First-principles data

Crystal	Symmetry	System	Theory	Remark	Result	experiment
AgHg2BS4	I-4	-	PBEsol	-	bulk modulus B0 76 GPa	-
intermetallic CaNiCu4	P-6m2	-	r2SCAN+rVV10	-	formation energy from the elements -0.10 eV atom⁻¹	-
tin germanide (SnGe)	Pmna	under uniaxial strain of +2% in the [010] direction, other dimensions fixed	GFN1-xTB (tight binding)	-	lowest zone-centre optic mode frequency (negative when imaginary) 14.73 1/cm	-
SrZrO2Se	P4mm	-	r2SCAN	-	formation energy from the elements -3.08 eV atom⁻¹	-
theta-Al2Cu	-	-	PET-OMAD-S (machine-learned potential)	-	arithmetic mean of the Voigt and Reuss shear moduli 35.33 GPa; VRH Young's modulus 94.94 GPa; elastic stiffness constant C11 150.9 GPa; elastic stiffness constant C12 76.36 GPa; elastic stiffness constant C13 75.62 GPa; elastic stiffness constant C33 154.9 GPa	shear modulus = 41.4 GPa (4.2 K, ultrasonic pulse-echo), Young's modulus = 109.9 GPa (theta phase, 4.2 K, pulse-echo-overlap ultrasound)
Rb2Na2MgZn3As4	Fmm2	-	BLYP	-	atomic volume 27.8 A^3/atom	-
Zr2Si	P63/mmc	-	r2SCAN	-	formation energy from the elements -0.64 eV atom⁻¹	Zr2Si (CuAl2 type, I4/mcm): formation enthalpy = -50 kcal/mol (298 K)
YCd2PO6	R-3	-	PBEsol	-	total (electronic + ionic) dielectric constant 32.1	-
rhombohedral LaAlO3	-	+0.8% equibiaxial strain in (10-10)	PBEsol	-	atomic volume 10.9 A^3/atom	unstrained LaAlO3 (R-3c): volume = 11.05 Å³/atom (diffraction)
SrAg2Se2	P-3m1	-	HISS+SOC	-	atomic volume 24.9 A^3/atom	-
intermetallic Au2AgCu	Cmmm	-	PBEsol	-	density of states within about 0.2 eV of the Fermi energy 0.280 states/eV per atom; ⟨vF⟩ 10.96 10⁵ m/s; arithmetic mean of the Voigt and Reuss shear moduli 39.27 GPa; VRH Young's modulus 108.8 GPa; direction-averaged Drude plasma frequency 8.021 eV; ρ0λ averaged over transport directions 9.380 10⁻¹⁶ Ω m²	-
full-Heusler Sr2AuBi	-	-	LDA	-	calculated band gap Eg 0.32 eV	-
magnesium zinc telluride (MgZnTe2)	I-42d	-0.5% equibiaxial strain in (110)	PET-OMAD-S (machine-learned potential)	-	atomic volume 30.4 A^3/atom	-
intermetallic LaCaPtAl	R3m	-	r2SCAN	-	formation energy from the elements -0.73 eV atom⁻¹	-
BeAg2PbO4	I-4	-	rSCAN	doubtful: it includes the strain energy of another functional's geometry	formation energy from the elements -1.07 eV atom⁻¹	-
Sn6As5P	Cm	-	PET-OMat-S (machine-learned potential)	doubtful: it includes the strain energy of another functional's geometry	formation energy from the elements -0.03 eV atom⁻¹	-